Calculated properties

When SrBi$_2$O$_4$ [C2/m] (+1% axial strain in the [001] direction) is calculated with r²SCAN+D3(BJ), the unit-cell parameter a is 19.25 Å, the b-axis length is 4.324 Å, the c lattice constant is 6.097 Å, the density is 7.475 g/cm³, the mean nearest-neighbour (NN) spacing is 2.127 Å and the shortest Bi nearest-neighbour distance is 2.009 Å. When SrBi2O4 (C2/m) is measured, a = 19.301, b = 4.356, c = 6.105 Å (X-ray powder diffraction, on the paper's own axes). When unstrained SrBi2O4 (C2/m) is measured, the density is 7.392 g/cm³ (from XRD lattice parameters).

When CaLaRhPt [Amm2] is calculated with mTASK, the theoretical E$_{gap}$ is 0.00 eV.

We ran DFT-r2SCAN on Lu2Se3 [P21/m] and found that its cell volume per atom is 24.9 Å^3/atom.

We ran SCAN on RbGaO$_2$ [I$\bar{4}$2d] and found that its theoretical smallest valence-to-conduction band gap at the same k-point is 3.698 eV.

When L12 TaRh$_3$ (+1.2% axial strain in the [001] direction) is calculated with PET-OMAD-S (machine-learned potential) (remark: without LO-TO splitting), the ω$_{max}$(Γ) is 223 cm⁻¹.

When PbTe [P6$_3$/mmc] (+0.8% axial strain in the [11$\bar{2}$0] direction) is calculated with PBEsol0, the theoretical smallest valence-to-conduction band gap at the same k-point is 0.876 eV, the strain energy E$_s$ is 0.266 meV/atom and the longitudinal stress in uniaxial tension (+) or compression (−) is 0.313 GPa. Measurements on unstrained PbTe (rocksalt, Fm-3m) find a smallest direct gap of 0.32 eV (300 K).

When CuCNS [P6$_3$mc] (under biaxial strain of -1% in the (10$\bar{1}$0) plane) is calculated with MACE-MPA-0 (machine-learned potential), the cell volume per atom is 17.8 Å^3/atom. Measurements on unstrained CuCNS (Pbca) find a volume of 16.53 Å³/atom (diffraction).

We ran DFT-r2SCAN on TaNb$_3$ [P4/nmm] and found that its cell volume per atom is 18.0 Å^3/atom.

When CaMn$_2$P$_2$ [P2$_1$/m] is calculated with PBEsol+DMFT, the theoretical E$_{gap}$ is 0.00 eV.

When LiZn$_2$GaS$_4$ [I$\bar{4}$2m] is calculated with optB88-vdW, the Debye characteristic temperature from elastic data is 349.4 K.

When Cd$_2$Sn$_3$O$_8$ [C2/m] (under 6 GPa pressure) is calculated with DFT-PBEsol, the lowest zone-center optical phonon frequency (negative if imaginary) is 98.78 cm⁻¹, the relative permittivity ε$_r$ (electronic contribution, averaged over directions) is 4.428 and the directionally averaged long-wavelength refractive index is 2.104.

When VMnGa [I4mm] is calculated with SCAN+rVV10, the heat of formation is -0.19 eV/atom.

When CaAl$_2$As$_2$ [R$\bar{3}$m] (in the unit cell of CaIn$_2$As$_2$) is calculated with DFT-HSE06, the theoretical E$_{gap}$ is 0.63 eV.

We ran SevenNet-l3i5 (machine-learned potential) on LuRu2 [Fd-3m] and found that its lowest zone-center optical phonon frequency (negative if imaginary) is 78.38 cm⁻¹.

We ran DFT-HSE06 on MoIrNiZn [I$\bar{4}$m2] (in the unit cell of TaIrNiZn) and found that its DOS within ~0.2 eV of E$_F$ is 0.154 states/eV per atom, its near-E$_F$ spin polarization is 52.34 % and its maximum site-projected spin moment is 0.806 Bohr magnetons.

When VNbWC3 [I4mm] (+1% uniaxial strain along [100]) is calculated with DFT-HSE06, the theoretical E$_{gap}$ is 0.00 eV.